DFT results

- TiWCo6 [P-6m2]: PET-OMat-S (machine-learned potential) bulk modulus 219 GPa
- ScGeSe2I [No. 119]: PBEsol bulk modulus 44 GPa
- Ca2ZnO3 [P-6m2]: SevenNet-0 (machine-learned potential) bulk modulus 90 GPa
- InAlN2 [No. 115]: PBEsol bulk modulus 166 GPa
- MgAu2P [No. 63]: PBEsol bulk modulus 77 GPa
- InGa3N3Sb [No. 25]: PET-OMat-S (machine-learned potential) bulk modulus 99 GPa
- Ca2MnNiO6 [P4/mmm]: PET-OMat-S (machine-learned potential) bulk modulus 118 GPa
- HfVP2 [No. 44]: MACE-MPA-0 (machine-learned potential) bulk modulus 151 GPa
- Sc3InAlN5 [No. 160]: PBE bulk modulus 198 GPa
- Ti2TaNbRu4 [P4/mmm]: PET-OMat-S (machine-learned potential) bulk modulus 220 GPa
- MgZnO2 [No. 166]: r²SCAN bulk modulus 179 GPa
- wurtzite AlP [P63mc]: GFN1-xTB (tight binding) bulk modulus 68 GPa; vs experimental value: AlP (F-43m): bulk modulus = 95 GPa
- LiCuH2 [No. 122]: MACE-MPA-0 (machine-learned potential) bulk modulus 53 GPa
- Li3AgCl4 [R-3m]: SevenNet-l3i5+D3(BJ) (machine-learned potential) bulk modulus 36 GPa
- GaSb [No. 186], on the lattice of InSb: PBEsol bulk modulus 17 GPa; vs experimental value: unstrained GaSb (F-43m): bulk modulus = 57 GPa
- GaBP2 [No. 156]: PBEsol bulk modulus 110 GPa